{"compound": "MgSn2ZnO4", "space_group": "Cmmm, #65", "method": "GGA-PBEsol", "volume [Å³ per atom]": 13.5}
{"compound": "BaTeS2", "space_group": "P-421m, #113", "method": "r²SCAN", "volume [Å³ per atom]": 27.6}
{"compound": "LuBiV2O8", "space_group": "I-4, #82", "method": "PBE+U", "volume [Å³ per atom]": 12.6}
{"compound": "Lu2Co3Ru3B4", "space_group": "Cmmm", "method": "r²SCAN", "volume [Å³ per atom]": 11.8}
{"compound": "scheelite-type PbMoO4", "method": "GGA-PBEsol", "volume [Å³ per atom]": 14.7, "expt.": "volume 14.90 Å³/atom (diffraction)"}
{"compound": "3C-Ag", "method": "GGA-PBE", "volume [Å³ per atom]": 17.8, "expt.": "volume 16.87 Å³/atom (diffraction)"}
{"compound": "Na2Bi2SeS3", "space_group": "Imm2", "method": "SevenNet-l3i5 (machine-learned potential)", "volume [Å³ per atom]": 24.8}
{"compound": "GaAl2InO6", "space_group": "R3, #146", "method": "GGA-PBEsol", "volume [Å³ per atom]": 9.8}
{"compound": "ordered Cd0.75Hg0.25Te", "space_group": "P-43m, #215", "method": "MACE-MPA-0 (machine-learned potential)", "volume [Å³ per atom]": 36.9}
{"compound": "LiAg3I4", "space_group": "P-43m, #215", "method": "PET-OMAD-S (machine-learned potential)", "volume [Å³ per atom]": 33.3}
{"compound": "ordered Hf0.5Zr0.5S2", "space_group": "C2/m, #12", "method": "PBE+D3(BJ)", "volume [Å³ per atom]": 21.7}
{"compound": "Ag8S3O", "space_group": "F-43m", "method": "SevenNet-l3i5 (machine-learned potential)", "volume [Å³ per atom]": 25.0}